Simulation summary

- wadeite-type Rb<sub>2</sub>TiSi<sub>3</sub>O<sub>9</sub>: r2SCAN (remark: with most of the surface rearranged) elongation of the Wulff polyhedron 1.492, Wulff shape flatness 1, percentage of total facet area from the dominant form in the equilibrium morphology 50 %, average surface energy γ<sub>avg</sub> of the Wulff particle 1.05 J/m^2, formation energy ΔE<sub>f</sub> for a 5 nm crystallite -2.852 eV atom⁻¹, equilibrium morphology sphericity 0.92
- C3 Mo2 Zr2 in C2/m, No. 12, pH: 0: a Pourbaix diagram (r2SCAN, with tabulated energies of ions and oxides) aqueous decomposition free energy ΔG<sub>pbx</sub> at 0.3 V and pH 0 2.21 eV atom⁻¹, atomic fraction lost to dissolution or gas evolution at pH 0 and 0.3 V (excluding O and H) 71 %, PBR based on oxygen-containing solid products (pH 0, 0.3 V) 0.8
- (10-2)-oriented O9 S2 Zn3 surface in P2<sub>1</sub>/m, No. 11: r2SCAN+rVV10 surface energy per unit area 0.63 J/m^2
- (100)-oriented NaCl-type ThN surface: r2SCAN ΔE_H* (r2SCAN) -0.65 eV, ΔE_S* (r2SCAN) -2.86 eV, r2SCAN-calculated ΔΔE_ads(H − S) 2.21 eV
- V4Ge2C in Pmma: r2SCAN V/N 12.8 Å³ per atom
- Ir2 Te2 Y5 in Cmce, No. 64: r2SCAN+rVV10 compression modulus 74 GPa
- Ac1 Al1 O3 in Pm-3m, No. 221: G0W0 from r2SCAN calculated E<sub>g</sub>^QP (G₀W₀) 6.24 eV
- (001)-oriented K2NiF4-type Rb<sub>2</sub>MgF<sub>4</sub> surface in I4/mmm, No. 139: r2SCAN+U+rVV10 surface energy per unit area 0.24 J/m^2